InAlSb2 (P-4m2), pressure: 4 GPa
functional: DFT (PBE)
volume: 30.8 Å³ per atom

vacancy-ordered double perovskite Cs2PtCl6 (Fm-3m)
functional: CHGNet 0.3.0 (machine-learned potential)
volume: 31.7 Å³ per atom
expt.: volume 29.41 Å³/atom (diffraction)

PtCuAsS2 (Cmc21), -1.2% uniaxial strain along [010]
functional: DFT (r2SCAN)
volume: 17.4 Å³ per atom
expt.: unstrained PtCuAsS2 (Cmc21): volume 17.45 Å³/atom (diffraction)

BaFe2SnO6 (R3)
functional: SevenNet-0 (machine-learned potential)
volume: 13.0 Å³ per atom

BaSrZr2O6 (P4/mmm)
functional: rigid-ion Morse (force field)
volume: 14.6 Å³ per atom

KFe2S6 (Fd-3m), pressure: 8 GPa
functional: MACE-MPA-0 (machine-learned potential)
remark: not the ground state
volume: 18.1 Å³ per atom

TmAu (Pm-3m)
functional: PBE+D3+U
volume: 22.7 Å³ per atom
expt.: volume 21.80 Å³/atom (diffraction)

ScYO3 (P3m1)
functional: DFT (LDA)
volume: 11.7 Å³ per atom

simple cubic Bi (Pm-3m)
functional: DFT (PBE)
volume: 35.1 Å³ per atom
expt.: Bi (R-3m): volume 35.07 Å³/atom (78 K, diffraction)

IrO2 (P42/mnm)
functional: PET-OMat-S (machine-learned potential)
volume: 11.0 Å³ per atom
expt.: volume 10.68 Å³/atom (diffraction)

In2NTe (R-3m)
functional: PET-OMat-S (machine-learned potential)
volume: 20.9 Å³ per atom

NaMn4Co3O12 (Im-3)
functional: PBE+U
volume: 10.0 Å³ per atom

La2YAlO6 (Pm)
functional: DFT (PBE)
volume: 17.3 Å³ per atom

LaNaOS (P4/nmm)
functional: DFT (PBEsol)
volume: 19.4 Å³ per atom

Cd2BiAsTe6 (P31m)
functional: PET-OMat-S (machine-learned potential)
volume: 32.6 Å³ per atom

HgZnSeTe (R3m), ε_biax = -1% in the (10-10) plane
functional: Stillinger-Weber (force field)
volume: 27.4 Å³ per atom

ZnGeN2 (R-3m)
functional: TPSS
volume: 9.7 Å³ per atom
expt.: ZnGeN2 (Pna21): volume 11.40 Å³/atom (diffraction)

ZrTiN2 (Cmmm), +0.5% biaxial strain in the (010) plane
functional: PET-MAD-S 1.6 (machine-learned potential)
volume: 11.0 Å³ per atom

Nd4IrNi6Si6 (Im-3m)
functional: DFT (PBE)
volume: 16.4 Å³ per atom

TiGe2TaO6 (Fm-3m), pressure: 8 GPa
functional: SevenNet-l3i5 (machine-learned potential)
volume: 11.9 Å³ per atom

SnZnSi2O6 (C2/c), ε_biax = +1.5% in the (100) plane
functional: CHGNet 0.3.0 (machine-learned potential)
volume: 14.4 Å³ per atom

Sn2Ge5Se7 (C2/m), -2% uniaxial strain along [001]
functional: SevenNet-l3i5 (machine-learned potential)
volume: 24.2 Å³ per atom

ScSn2BiO6 (Imm2), -3% biaxial strain in the (001) plane
functional: PET-OMat-S+D3(BJ) (machine-learned potential)
volume: 14.6 Å³ per atom

GeCP2H5I3 (Amm2)
functional: DFT (r2SCAN)
volume: 25.8 Å³ per atom

PtAu (P-6m2), +0.75% biaxial strain in the (0001) plane
functional: DFT (PBEsol)
volume: 16.1 Å³ per atom

FePtNi2 (Cmmm)
functional: DFT (PBEsol)
volume: 12.0 Å³ per atom

KHgCl3 (Pm-3m)
functional: DFT (PBE)
volume: 30.4 Å³ per atom

Bi5AsSe3Te3 (P3m1)
functional: DFT (LDA)
volume: 29.3 Å³ per atom

Ta4WVC6 (P3m1)
functional: rev-vdW-DF2
volume: 10.6 Å³ per atom

AlBN2 (Pmm2)
functional: r²SCAN+D3(BJ)
volume: 11.6 Å³ per atom

PtAgCu2 (R-3m)
functional: DFT (PBEsol)
volume: 13.7 Å³ per atom

In2AsSb (Pmn2_1)
functional: DFT (PBE)
volume: 33.0 Å³ per atom